{"compound": "Cl2 Fe2 O3 Sr1", "space_group": "#71", "method": "r2SCAN linear response", "magnon bandwidth by linear response [meV]": 114, "Curie-Weiss temperature by linear response [K]": -1011, "magnon speed by linear response [km/s]": 47.8}
{"compound": "Mn3Al intermetallic", "space_group": "#223", "method": "PBE", "largest atomic moment [μB]": 1.24, "magnetisation [T]": 0.00, "size of the spin polarisation at Fermi level [%]": 0.0, "lead of parallel spins over the best other order [meV per magnetic atom]": -26}
{"compound": "sodium bismuth nickel oxide (NaBiNi2O6)", "space_group": "#149", "method": "r²SCAN", "volume [Å³ per atom]": 13}
{"compound": "LiCuFe2Te2Se2", "space_group": "P2221", "method": "PBEsol", "volume [Å³ per atom]": 23}
{"compound": "YMgPd intermetallic", "space_group": "#189", "method": "PBE", "formation energy [eV per atom]": -0.7}
{"compound": "Eu2HClF2", "space_group": "Pmn21", "method": "r²SCAN", "formation energy [eV per atom]": -2.9}
{"compound": "lithium chromium oxide (Li4Cr5O10)", "space_group": "#166", "method": "r²SCAN", "density [g/cm³]": 4.29, "energy above competing phases [meV/atom]": 42, "cohesive energy [eV/atom]": 5.10, "states at Fermi level [per eV per atom]": 0.24}
{"compound": "B1 Na1 O6 Si2", "space_group": "#1", "method": "r²SCAN", "formation energy [eV per atom]": -2.8}
{"compound": "sodium mercury molybdenum fluoride (Na2HgMoF4)", "space_group": "#87", "system": "transition: Néel", "method": "r2SCAN+U linear response", "mean-field Néel temperature by linear response [K]": 357, "Curie-Weiss temperature by linear response [K]": -345, "magnon bandwidth by linear response [meV]": 52, "magnon speed by linear response [km/s]": 48.9}
{"compound": "Cu(OH)F (copper(II) hydroxyfluoride)", "space_group": "#7", "lab value": "Cu(OH)F (P21/c): volume 9.87 Å³/atom (diffraction)", "method": "r2SCAN+rVV10", "volume [Å³ per atom]": 9}
{"compound": "holmium osmium boride (HoOsB2)", "space_group": "#62", "method": "PBE", "remark": "4f moments left out", "magnetic moment [μB per atom]": 0.0}
{"compound": "MgTi2Tl intermetallic", "space_group": "#123", "method": "r²SCAN", "largest atomic moment [μB]": 1.08, "magnetisation [T]": 0.00, "size of the spin polarisation at Fermi level [%]": 0.0, "lead of parallel spins over the best other order [meV per magnetic atom]": -30}
{"compound": "K2NaInBi2 intermetallic", "space_group": "#115", "method": "r2SCAN+rVV10", "volume [Å³ per atom]": 34}
{"compound": "ZrSeS", "space_group": "P-3m1", "method": "r²SCAN", "electronic permittivity by r2SCAN": 9.59}
{"compound": "nickel vanadium nitride (NiV2N2)", "space_group": "#139", "system": "nonmagnetic calculation", "method": "r²SCAN", "volume [Å³ per atom]": 9}
{"compound": "Li2La2Co15", "space_group": "R-3m", "method": "PBE", "magnetic moment [μB per atom]": 1.1}